First-principles data

r2SCAN+rVV10 run on SrLiAs [No. 194] finished: total magnetic moment per atom = 0.00 Bohr magnetons per atom
r2SCAN run on KBC7 [Amm2] finished: theoretical lowest direct bandgap = 0.55 eV
r2SCAN run on Ba3Al4Si [P63mc] finished: TDDFT reflectance at 58.4 nm = 2.5 %, TDDFT reflectance at 30.4 nm = 0.34 %, TDDFT absorption depth at 58.4 nm = 16.7 nm, TDDFT absorption depth at 30.4 nm = 96.7 nm
r2SCAN run on PbLa3BiO4(SO4)S2 [Cc] finished: formation energy = -2.41 eV atom⁻¹
r2SCAN run on SrLuRuH5 [Imm2] finished: formation energy = -0.55 eV atom⁻¹
r2SCAN run on CdPt₂Sr₂ [No. 71] finished: formation energy = -0.81 eV atom⁻¹
HSE06 run on dolomite CaMgC₂O₆ finished: theoretical bandgap energy = 7.21 eV
r2SCAN+rVV10 run on TiLiNaS₃ [No. 8] finished: formation energy = -1.50 eV atom⁻¹
r2SCAN run on L12 AlFe₃ finished: D_calc = 6.68 g/cm3, cohesive energy Ec = 4.57 eV atom⁻¹, density of states at the Fermi level = 0.38 per eV per atom; vs measured: AlFe3 (Fm-3m): density = 6.72 g/cm³
r2SCAN run on Tc₂ReTa₃ [No. 123] finished: D_calc = 15.97 g/cm3, energy above the convex hull of competing phases = 1 meV atom⁻¹, cohesive energy Ec = 7.88 eV atom⁻¹, density of states at the Fermi level = 0.21 per eV per atom
r2SCAN run on Ba4MgAg2Pb [I4/mmm] finished: volume = 37.5 A^3/atom
rev-vdW-DF2 run on BiF5 [I4/m] finished: formation energy = -1.83 eV atom⁻¹
r2SCAN run on La₂O₂Te [No. 139] finished: bulk modulus B0 = 72 GPa
r2SCAN run on Lu2S [R-3m] (remark: the magnetic order is undecided) finished: largest local moment = 0.02 μ_B, volume magnetization μ0M = 0.03 T, unsigned degree of spin polarisation at EF = 42 %, energy of the lowest non-ferromagnetic order relative to the ferromagnetic state = 1 meV per magnetic atom
r2SCAN run on NaTiO₅P [No. 15] finished: total magnetic moment per atom = 0.00 Bohr magnetons per atom
HSE06 run on GaAl2N3 [Cmc21] finished: theoretical lowest direct bandgap = 4.80 eV, D_calc = 4.29 g/cm3, energy above the convex hull of competing phases = 1 meV atom⁻¹; vs measured: GaAl2N3 (alloy, P63mc): band gap = 4.87 eV (film, optical transmittance and reflectance)
r2SCAN run on Li7NiMo2O10 [P-1] (remark: the magnetic order is undecided) finished: largest local moment = 1.61 μ_B, volume magnetization μ0M = 0.13 T, energy of the lowest non-ferromagnetic order relative to the ferromagnetic state = -1 meV per magnetic atom
r2SCAN run on TiRu3C [Pm-3m] finished: theoretical bandgap energy = 0.00 eV
HSE06 run on La₂CI₂ [No. 166] finished: theoretical bandgap energy = 0.97 eV
r2SCAN+rVV10 run on pekovite (SrSi₂B₂O₈) (remark: without LO-TO splitting) finished: highest-frequency Γ mode without LO–TO splitting = 1178 cm⁻¹
r2SCAN run on Ru₂ScSi₂ [No. 129] finished: D_calc = 6.39 g/cm3, energy above the convex hull of competing phases = 149 meV atom⁻¹, cohesive energy Ec = 5.92 eV atom⁻¹, density of states at the Fermi level = 0.59 per eV per atom
PET-MAD, harmonic, on a structure that the potential relaxed and DFT didn't run on Na₃PO₄ [No. 114] finished: wavenumber of the lowest-lying q = 0 optical phonon computed with an ML potential (negative for an unstable mode) = -46 cm⁻¹, highest Γ-point phonon frequency without LO-TO splitting (machine-learning potential) = 1080 cm⁻¹, lowest vibrational wavenumber among modes that double the unit cell (machine-learned force field, negative when imaginary) = -43 cm⁻¹, most negative phonon frequency (MLIP, 0 if no imaginary modes) = -46 cm⁻¹, highest phonon frequency from a machine-learned interatomic potential = 1099 cm⁻¹
r2SCAN run on MoTaBC [No. 63] finished: D_calc = 11.61 g/cm3, energy above the convex hull of competing phases = -50 meV atom⁻¹, cohesive energy Ec = 7.50 eV atom⁻¹, density of states at the Fermi level = 0.21 per eV per atom
r2SCAN run on Ag₃Pd₂Lu₄La₃ [No. 123] finished: total magnetic moment per atom = 0.00 Bohr magnetons per atom